Simulation summary

Experimentally, O2Ti (P42/mnm) has an ionisation energy of 7.36 eV (single crystal, (001) face, photoelectron spectroscopy).
Task: estimate the HSE06+D3(BJ)-ATM result for baddeleyite-type O2Ti(001) (P2_1/c) (d_slab = 10.0 Å).
Answer: valence band maximum below the vacuum level 8.72 eV

Q: What does PBEsol+D3(BJ) give for c-BP(110) (d_slab = 8.0 Å)?
A: The valence band maximum below the vacuum level is 5.65 eV.